Calculated properties

tantalum cobalt silicide TaCo₃Si₅ [Imm2] by MACE-MPA-0 (machine-learned potential) (remark: without LO-TO splitting) → highest phonon wavenumber at q = 0 (without LO–TO splitting) 343 cm-1
cesium hafnium oxide Cs₂HfO₃ [Cmcm] by r2SCAN (remark: without LO-TO splitting) → highest phonon wavenumber at q = 0 (without LO–TO splitting) 704 cm-1
Cl [Cmce], at 6 GPa by HSE06+D3 (remark: without LO-TO splitting) → highest phonon wavenumber at q = 0 (without LO–TO splitting) 549 cm-1 [measured: Cl (Cmce) at ambient pressure: highest zone-centre phonon = 539 cm⁻¹ (Raman spectroscopy)]
strontium calcium hafnium oxide Sr₂CaHf₃O₉ [Pm] by MACE-MPA-0 (machine-learned potential) (remark: without LO-TO splitting) → highest phonon wavenumber at q = 0 (without LO–TO splitting) 770 cm-1
CoPt₆Ni intermetallic [P4/mmm] by PBEsol (remark: without LO-TO splitting) → highest phonon wavenumber at q = 0 (without LO–TO splitting) 212 cm-1
iron germanide Fe₉Ge [C2/m] by MACE-MPA-0 (machine-learned potential) (remark: without LO-TO splitting) → highest phonon wavenumber at q = 0 (without LO–TO splitting) 266 cm-1
Ni₃Au₃Ga₂ intermetallic [Pmmm] by MACE-MPA-0 (machine-learned potential) (remark: without LO-TO splitting) → highest phonon wavenumber at q = 0 (without LO–TO splitting) 196 cm-1
CoNi2Li [P4/mmm] by PBEsol (remark: without LO-TO splitting) → highest phonon wavenumber at q = 0 (without LO–TO splitting) 412 cm-1
ordered In₀.₅Ga₁.₅Al₂NSb₃ [Cm] by SevenNet-0 (machine-learned potential) (remark: without LO-TO splitting) → highest phonon wavenumber at q = 0 (without LO–TO splitting) 402 cm-1
cesium tantalum selenide Cs₃TaSe₄ [I4̄2m] by MACE-MPA-0 (machine-learned potential) (remark: without LO-TO splitting) → highest phonon wavenumber at q = 0 (without LO–TO splitting) 265 cm-1
gold cadmium indium selenide AuCd₂InSe₄ [I4̄2m] by r2SCAN (remark: without LO-TO splitting) → highest phonon wavenumber at q = 0 (without LO–TO splitting) 206 cm-1
VRuCoAl intermetallic [P4mm] by PBEsol (remark: without LO-TO splitting) → highest phonon wavenumber at q = 0 (without LO–TO splitting) 394 cm-1
Zr₂Au₄Ag₃ intermetallic [C2/m] by PET-MAD-S 1.6 (machine-learned potential) (remark: without LO-TO splitting) → highest phonon wavenumber at q = 0 (without LO–TO splitting) 171 cm-1
Hg8Se3Te5 [P3m1] by SevenNet-0 (machine-learned potential) (remark: without LO-TO splitting) → highest phonon wavenumber at q = 0 (without LO–TO splitting) 146 cm-1
ordered Cd₀.₆Hg₀.₄S [Imm2] by PET-OMAD-S (machine-learned potential) (remark: without LO-TO splitting) → highest phonon wavenumber at q = 0 (without LO–TO splitting) 284 cm-1
C₆H₈N₂O₂ [P2₁/c], at 4 GPa by HSE06+D3(BJ) (remark: without LO-TO splitting) → highest phonon wavenumber at q = 0 (without LO–TO splitting) 3238 cm-1
C₆H₂Cl₂O₄ [P2₁/c], at 6 GPa by r²SCAN+D3(BJ) (remark: without LO-TO splitting) → highest phonon wavenumber at q = 0 (without LO–TO splitting) 3061 cm-1
ordered AuAl₀.₅Ga₀.₅O₂ [R3̄m] by PBEsol (remark: without LO-TO splitting) → highest phonon wavenumber at q = 0 (without LO–TO splitting) 715 cm-1
MgIn₇ intermetallic [Fm3̄m] by SevenNet-l3i5 (machine-learned potential) (remark: without LO-TO splitting) → highest phonon wavenumber at q = 0 (without LO–TO splitting) 92 cm-1
lead magnesium selenide Pb₃MgSe₄ [I4/mmm] by PBEsol (remark: without LO-TO splitting) → highest phonon wavenumber at q = 0 (without LO–TO splitting) 217 cm-1
tantalum cobalt germanide TaCoGe₂ [P4/nmm] by PBEsol (remark: without LO-TO splitting) → highest phonon wavenumber at q = 0 (without LO–TO splitting) 319 cm-1
C₆Al₂Cl₁₀N₂S₄ [P1̄], at 1.5 GPa by r²SCAN+D3(BJ) (remark: without LO-TO splitting) → highest phonon wavenumber at q = 0 (without LO–TO splitting) 1549 cm-1
Co₂FePd intermetallic [P4/nmm] by PET-OMat-S (machine-learned potential) (remark: without LO-TO splitting) → highest phonon wavenumber at q = 0 (without LO–TO splitting) 264 cm-1
Nb₄Mo₃Co₂ intermetallic [P3̄m1] by PBEsol (remark: without LO-TO splitting) → highest phonon wavenumber at q = 0 (without LO–TO splitting) 231 cm-1